Simulation summary

Calculations on Hg4SSe2Te (space group Pmm2) (at 2 GPa) with PBEsol yield a lattice constant a of 4.309 Å, a lattice constant b of 8.625 Å, a lattice constant c of 6.090 Å, a density of 8.217 g/cm³, a mean distance to the nearest neighbour of 2.595 Å and a mean distance from the Hg site to its 4 nearest neighbours of 2.643 Å. Calculations on TaZnAl2 (space group I4/mmm) with HSE12s yield an elastic Debye temperature of 462.9 K. Calculations on beta-indium(II) selenide (space group P6_3/mmc, hexagonal) with HSE06+D3 yield a calculated smallest direct gap of 1.282 eV. In the lab, it shows a band gap of 1.34 eV (as the energy of the lowest free exciton, at 17 K, by optical absorption, on a single crystal). With PBEsol, we obtain for SnBi3O7 (space group C2221) a volume of 15 Å³/atom. With PBEsol, we obtain for Cs2GeI6Sn (space group R3m, rhombohedral) (under uniaxial strain of -1% in the [11-20] direction) a mean transverse strain of 0.338 %. Calculations on C10H18 (space group P2_1/c, monoclinic) with r2SCAN+D3(BJ) (remark: doubtful) yield a hole mass (harmonic mean over directions) of 2.631 m_e. With r²SCAN, we obtain for LaPtSiSn2 (space group I4mm, tetragonal) a density of 8.668 g/cm³, a mean distance to the nearest neighbour of 2.682 Å, a lattice constant a of 4.693 Å, a lattice constant c of 10.43 Å and a mean distance from the Sn site to its 4 nearest neighbours of 2.760 Å. Calculations on InGa3Al3As7 (space group R3m) with PBEsol yield a hole mass (harmonic mean over directions) of 0.157 m_e.